Computed values

B3LYP predicts that holmium phosphate (I4_1/amd) (remark: without LO-TO splitting) has a highest-frequency Γ mode without LO–TO splitting of 1049 cm^-1. In experiments on HoPO4 (I41/amd), the highest zone-centre phonon is 1057 cm⁻¹ (Raman).
DFT (r2SCAN) gives palmierite-type barium orthovanadate (remark: without LO-TO splitting) a highest-frequency Γ mode without LO–TO splitting of 872 cm^-1.
PET-OMat, harmonic, on a structure that the potential relaxed and DFT didn't predicts that the tin arsenide Sn4As3 (R-3m) (remark: without LO-TO splitting) has a highest-frequency Γ mode without LO–TO splitting of 153 cm^-1. Experiment gives Sn4As3 (R3m) a highest zone-centre phonon of 178 cm⁻¹ (single crystal, polarized Raman).
PBE+U gives monoclinic magnesium tungstate (remark: without LO-TO splitting) a highest-frequency Γ mode without LO–TO splitting of 882 cm^-1. In the lab, it shows a highest zone-centre phonon of 916.8 cm⁻¹ (wolframite, 298 K, highest Raman-active mode, Ag; infrared modes not listed, Raman spectroscopy).
PET-OMAD, harmonic, on a structure that the potential relaxed and DFT didn't gives zirconium silicon sulfide (P4/nmm) (remark: without LO-TO splitting) a highest-frequency Γ mode without LO–TO splitting of 358 cm^-1. In experiments on it, the highest zone-centre phonon is 347 cm⁻¹ (tetragonal PbFCl-type, single crystal, 300 K, Raman spectroscopy).
DFT (PBEsol) predicts that scheelite strontium tungstate (remark: without LO-TO splitting) has a highest-frequency Γ mode without LO–TO splitting of 915 cm^-1. In experiments on it, the highest zone-centre phonon is 921 cm⁻¹ (room-temperature Raman scattering).
B3LYP predicts that ZnAl2O4 spinel (Fd-3m) (remark: without LO-TO splitting) has a highest-frequency Γ mode without LO–TO splitting of 774 cm^-1. Measurements on ZnAl2O4 (Fd-3m) find a highest zone-centre phonon of 758 cm⁻¹ (single crystal, Raman).
r²SCAN, harmonic predicts that cobalt triantimonide (Im-3) (remark: without LO-TO splitting) has a highest-frequency Γ mode without LO–TO splitting of 268 cm^-1. When CoSb3 (Im-3) is measured, the highest zone-centre phonon is 275 cm⁻¹ (skutterudite, highest infrared-active F_u mode, far-infrared spectroscopy).
rev-vdW-DF2 predicts that manganese bismuth telluride (R-3m) (remark: without LO-TO splitting) has a highest-frequency Γ mode without LO–TO splitting of 146 cm^-1.
hybrid DFT (HSE06) gives Cr2O3 (R-3c) (remark: without LO-TO splitting) a highest-frequency Γ mode without LO–TO splitting of 700 cm^-1.
r²SCAN0 predicts that corundum-type Mg4Ta2O9 (P-3c1) (remark: without LO-TO splitting) has a highest-frequency Γ mode without LO–TO splitting of 849 cm^-1. Measurements on it find a highest zone-centre phonon of 823 cm⁻¹ (powder, 84 K, Raman scattering).
PBE+D3 gives zincblende boron phosphide (remark: without LO-TO splitting) a highest-frequency Γ mode without LO–TO splitting of 822 cm^-1. In experiments on it, the highest zone-centre phonon is 794 cm⁻¹ (zinc blende, 300 K, Raman scattering).
DFT (LDA) gives tetragonal silver gallium sulfide (remark: without LO-TO splitting) a highest-frequency Γ mode without LO–TO splitting of 362 cm^-1. As measured, it has a highest zone-centre phonon of 368 cm⁻¹ (a transverse E mode).
RPBE predicts that gallium nitride (remark: without LO-TO splitting) has a highest-frequency Γ mode without LO–TO splitting of 642 cm^-1. Experiment gives GaN (P63mc) a highest zone-centre phonon of 692 cm⁻¹ (300 K, inelastic x-ray scattering).
DFT (PBE) predicts that YAG (YAG) (remark: without LO-TO splitting) has a highest-frequency Γ mode without LO–TO splitting of 830 cm^-1. When it is measured, the highest zone-centre phonon is 857 cm⁻¹ (garnet, powder, 300 K, Raman spectroscopy).
DFT (r2SCAN) gives tungsten ditelluride (Pmn2_1) (remark: without LO-TO splitting) a highest-frequency Γ mode without LO–TO splitting of 240 cm^-1.
PBE0 predicts that zincblende mercury selenide (F-43m) (remark: without LO-TO splitting) has a highest-frequency Γ mode without LO–TO splitting of 118 cm^-1. Measurements on it find a highest zone-centre phonon of 132 cm⁻¹ (far-infrared reflectivity).
LAK gives brucite (magnesium hydroxide) (remark: without LO-TO splitting) a highest-frequency Γ mode without LO–TO splitting of 3850 cm^-1. In the lab, it shows a highest zone-centre phonon of 3698 cm⁻¹ (brucite, powder, FTIR).
MS2 gives rock-salt MgS (Fm-3m) (remark: without LO-TO splitting) a highest-frequency Γ mode without LO–TO splitting of 237 cm^-1. Experimentally, MgS (Fm-3m) has a highest zone-centre phonon of 240 cm⁻¹ (infrared spectroscopy).
rev-vdW-DF2 gives C12A7 (I-4) (remark: without LO-TO splitting) a highest-frequency Γ mode without LO–TO splitting of 909 cm^-1.
B3LYP predicts that wurtzite CdSe (P63mc) (remark: without LO-TO splitting) has a highest-frequency Γ mode without LO–TO splitting of 174 cm^-1.
DFT (LDA) predicts that rhombohedral antimony telluride (R-3m) (remark: without LO-TO splitting) has a highest-frequency Γ mode without LO–TO splitting of 166 cm^-1. When it is measured, the highest zone-centre phonon is 165 cm⁻¹ (rhombohedral, Raman spectroscopy).
PET-MAD, harmonic, on a structure that the potential relaxed and DFT didn't predicts that Ta2AlC MAX phase (P63/mmc) (remark: without LO-TO splitting) has a highest-frequency Γ mode without LO–TO splitting of 607 cm^-1.
RPBE predicts that wittichenite BiCu3S3 (remark: without LO-TO splitting) has a highest-frequency Γ mode without LO–TO splitting of 310 cm^-1. Experiment gives BiCu3S3 (P212121) a highest zone-centre phonon of 331 cm⁻¹ (film, Raman).